When AsNb (I41md) is measured, the bulk modulus is 179.6 GPa (tetragonal, powder, 300 K, high-pressure XRD). Calculations on AsNb [I4_1md] with CHGNet 0.3.0 (machine-learned potential) yield a bulk modulus B of 161 GPa. With GFN1-xTB (tight binding), we obtain for ordered Si0.5Ge0.5 [F-43m] (at the lattice parameters of SiSn) a bulk modulus B of 61 GPa. Calculations on Al2As2BP [Imm2] with PET-OMAD-S (machine-learned potential) yield a bulk modulus B of 88 GPa. Calculations on CNb2Sb MAX phase [P6_3/mmc] with GGA-PBEsol yield a bulk modulus B of 190 GPa. Calculations on AgKSc2Se4 [P2/m] with PET-MAD-S 1.6 (machine-learned potential) yield a bulk modulus B of 48 GPa. Calculations on Al3As2P [P3m1] with PET-MAD-S 1.6+D3(BJ) (machine-learned potential) yield a bulk modulus B of 74 GPa. With GFN1-xTB (tight binding), we obtain for ordered AlP0.2As0.8 [I-4m2] a bulk modulus B of 68 GPa. Measurements on InN (wurtzite, P63mc) find a bulk modulus of 139 GPa (from measured elastic constants). With PET-OMAD-S (machine-learned potential), we obtain for InN [F-43m] a bulk modulus B of 131 GPa. Experimentally, MgSe (Fm-3m) has a bulk modulus of 62.8 GPa (powder, energy-dispersive X-ray diffraction under pressure). With GGA-PBEsol, we obtain for rock-salt MgSe [Fm-3m] a bulk modulus B of 65 GPa. With PET-OMat-S (machine-learned potential), we obtain for ordered Ta0.75Nb0.25Co2 [R3m] a bulk modulus B of 212 GPa. Calculations on ZnHgI4 [P-4m2] with PBE+D3(BJ) yield a bulk modulus B of 15 GPa. In the lab, InSb (F-43m) shows a bulk modulus of 48.1 GPa (single crystal, 0 K, ultrasonic pulses). With PW91, we obtain for InSb-I a bulk modulus B of 38 GPa. With GGA-PBEsol, we obtain for ClHSr [P6_3/mmc] a bulk modulus B of 38 GPa. Calculations on AuCu3-type In3Y with r²SCAN yield a bulk modulus B of 60 GPa. With MACE-MPA-0+D3(BJ) (machine-learned potential), we obtain for InSb3Se2Te4 [Cm] a bulk modulus B of 33 GPa. Calculations on LiPSe2 [P4/mmm] with PET-OMat-S (machine-learned potential) yield a bulk modulus B of 66 GPa.